Calculated properties

a (0001)-oriented Bi1 Pt2 Te3 surface in P-3m1 was studied in r2SCAN meta-GGA, where its adsorption energy of OH by r2SCAN equals 0.43 eV, its adsorption energy of OOH by r2SCAN equals 3.84 eV and its adsorption energy of OH less that of OOH by r2SCAN equals -3.412 eV.
X1-La2SiO5 was studied in r2SCAN meta-GGA, where its elongation of the equilibrium shape equals 1.1, its flatness of the equilibrium shape equals 1.12, its share of the equilibrium shape on its main form of face equals 25 %, its mean surface energy of the equilibrium shape equals 0.91 J/m², its formation energy of a 5 nm particle equals -3.494 eV per atom and its sphericity of the equilibrium shape equals 0.91.
Within r2SCAN meta-GGA, La2 Rh4 Zn3 in Cmce is found to have a shear modulus of 37 GPa and a Young's modulus of 101 GPa.
Co1 In4 in P4/mmm was studied in r2SCAN meta-GGA, where its elongation of the equilibrium shape equals 1, its flatness of the equilibrium shape equals 1.352, its mean surface energy of the equilibrium shape equals 0.69 J/m², its formation energy of a 5 nm particle equals 0.185 eV per atom and its sphericity of the equilibrium shape equals 0.94.
Within r2SCAN meta-GGA, the (001) surface of Y2Ir2Ga in Immm is found to have a work function of 2.59 eV.
Tb3B2N4 in Immm was studied in r2SCAN meta-GGA, where its energy of formation equals -1.64 eV/atom.
Within r²SCAN+U, Al1 O5 Ti2 in Cmcm (remark: the crystal is unstable) is found to have an energy to give off O2 of 6.88 eV per molecule.
Li4 Mn3 O10 Ti2 in P-1 (pH: 7) was studied in a Pourbaix diagram (r²SCAN+U, with tabulated energies of ions and oxides), where its driving force to decompose in water at pH 7 and 1.23 V equals 0.25 eV per atom, its share of its atoms other than O and H that dissolve or leave as gas at pH 7 and 1.23 V equals 44 % and its volume of the solids with oxygen that it turns into at pH 7 and 1.23 V, over its own equals 0.8.
Within HSE06 hybrid DFT, MgAgAs-type PrNiBi (remark: 4f levels left out) is found to have a calculated band gap of 0.41 eV.
Within r2SCAN meta-GGA, a (0001)-oriented Al15 Ca2 Sr2 surface in R-3m (alternate slab termination) is found to have a surface energy of 0.59 J/m2.
In1 Mg5 Sc2 in Amm2 was studied in r2SCAN meta-GGA, where its bulk modulus equals 51 GPa.
AgAl2 in I4/mcm was studied in r2SCAN meta-GGA, where its net moment equals 0.00 μB/atom.
Ba1 Gd1 O3 in R-3c was studied in r²SCAN+rVV10, where its volume equals 16.5 Å³/atom.
Within the study of adsorption in HSE06+D4 (starting from r²SCAN's structures), a (110)-oriented Ga3 Ir1 Sr1 surface in Cmcm is found to have an adsorption energy of H by HSE06+D4 of -0.42 eV, an adsorption energy of S by HSE06+D4 of -1.93 eV and an adsorption energy of H less that of S by HSE06+D4 of 1.51 eV.
Within r2SCAN meta-GGA, a (010)-oriented Cd1 Cu2 Ge1 Se1 Te3 surface in Cm (remark: on (010), next to Cd, Cu and Te) is found to have an energy of H2's fragments side by side in r2SCAN of 0.34 eV.
Rhodium dissolved at low concentration in N4 Sc2 Zr3 in P-3m1 was studied in r2SCAN meta-GGA, where its heat of solution of Rh equals 1.08 eV, its heat of solution of Rh at saturation equals 2.75 eV and its change of volume by one atom of Rh equals -7.2 Å³.
a (110)-oriented In2 Sn1 Te1 surface in P-4m2 was studied in r2SCAN meta-GGA, where its surface energy equals 0.46 J/m2.
C2 La2 Se1 in C2/c was studied in DFT (PBEsol), where its net moment equals 0.00 μB/atom.
Within r²SCAN+U, B2 Mn1 O6 Zr1 in R-3 (remark: without LO-TO splitting) is found to have a top optical phonon of 1231 cm-1.
Within r2SCAN meta-GGA, Ge2 Mg1 Tm2 in P4/mbm is found to have a bulk modulus of 83 GPa.
Within HSE06 hybrid DFT, ErAgTe2 in P-421m is found to have an energy of formation of -1.10 eV/atom.
Within r²SCAN0, Ca24 Mg7 O32 Sc1 in Fmmm is found to have an energy of formation of -3.07 eV/atom.
Within revTPSS, Ga1 Ti2 in P63/mmc is found to have a net moment of 0.00 μB/atom.
Within r2SCAN meta-GGA, Ge2 Mn1 Pd7 in I4/mmm is found to have a density of 9.93 g/cm³, an energy above competing phases of 14 meV/atom, a cohesive energy of 4.42 eV/atom and a states at Fermi level of 0.33 per eV per atom.
a (001)-oriented Al2 B1 Fe2 La1 surface in P4/mmm was studied in r2SCAN meta-GGA (remark: on (001), C next to La, H to Al and La), where its energy of CH4's fragments side by side in r2SCAN equals -0.54 eV.
Al1 Pt1 Zr1 in P-62m was studied in r2SCAN meta-GGA, where its shear modulus equals 53 GPa and its Young's modulus equals 145 GPa.
Within r²SCAN+rVV10, Ag2 Ge1 Ra1 S4 in I-42m is found to have a volume of 24.0 Å³/atom.
half-Heusler ScNiSb in F-43m was studied in r2SCAN meta-GGA, where its volume equals 18.7 Å³/atom.
Ag8Hg7MoSb8Se16 in P1 was studied in r²SCAN+rVV10, where its energy of formation equals -0.07 eV/atom.
Cs2 O11 Ti5 in C2/m was studied in r²SCAN+U (remark: the crystal is unstable), where its energy to give off O2 equals 7.67 eV per molecule.
mullite-type Bi2Al4O9 was studied in r²SCAN, of the electrons alone, at long wavelengths, where its birefringence equals 0.082 and its refractive index equals 1.988.
Within r²SCAN+rVV10, La10 Pb3 Sb3 in P-62m is found to have a net moment of 0.39 μB/atom.